Calculated properties

Q: What does DFT-PBEsol give for MgGe2PbO5 (P3m1) (at 2 GPa) (remark: doubtful: the gap is so narrow that the bands may be crossed or inverted)?
A: The calculated bandgap is 0.07 eV.

Q: What does DFT (r2SCAN) give for WSiC2 (Cm)?
A: The calculated bandgap is 0.00 eV.

Q: What does DFT-PBE give for Ba4SbNbS8 (C2/m)?
A: The calculated bandgap is 0.00 eV.

Task: estimate the PBE0@PBE result for CsHgSbSe3 (Cmc21).
Answer: calculated bandgap 2.22 eV
When CsHgSbSe3 (Cmcm) is measured, the band gap is 1.6 eV (powder, diffuse reflectance).

Q: What does HSE06@PBE give for MgZn2O3 (Imm2)?
A: The calculated bandgap is 3.26 eV.
As measured, MgZn2O3 (alloy, P63mc) has a band gap of 3.99 eV (film, optical transmission).

Task: estimate the DFT-PBEsol result for TiSi2O6 (C2) (-2% uniaxial strain along [010]).
Answer: calculated bandgap 4.27 eV

Q: What does DFT (LDA) give for a two-dimensional crystal of WSeTe?
A: The calculated bandgap is 1.44 eV.

Task: estimate the DFT (r2SCAN) result for SnMgO2 (P4mm) (at 4 GPa).
Answer: calculated bandgap 1.32 eV

Task: estimate the vdW-DF2 result for WMoO6 (Pmma) (Pmma order with 67% unlike pairs) (remark: doubtful: the gap is so narrow that the bands may be crossed or inverted).
Answer: calculated bandgap 0.08 eV

Q: What does DFT-PBE give for LiMg14FeO16 (P4/mmm)?
A: The calculated bandgap is 0.45 eV.

Task: estimate the HSE06@PBE result for SnCdZn2O4 (Pm).
Answer: calculated bandgap 1.84 eV

Q: What does PBE+D3 give for InSbS3 (Cm) (at 0.5 GPa)?
A: The calculated bandgap is 1.31 eV.

Task: estimate the HSE06@PBE result for W2MoO9 (Cmmm).
Answer: calculated bandgap 1.85 eV

Q: What does DFT-PBE give for CoPtPdNi (Pm) (+0.5% biaxial strain in the (001) plane)?
A: The calculated bandgap is 0.00 eV.

Task: estimate the HSE06@PBE result for MgO (magnesium oxide) (+1% uniaxial strain along [111]).
Answer: calculated bandgap 6.41 eV
When unstrained MgO (Fm-3m) is measured, the band gap is 8.0 eV (probably optical gap).

Task: estimate the DFT (LDA) result for Co2PdNi2 (R-3m).
Answer: calculated bandgap 0.00 eV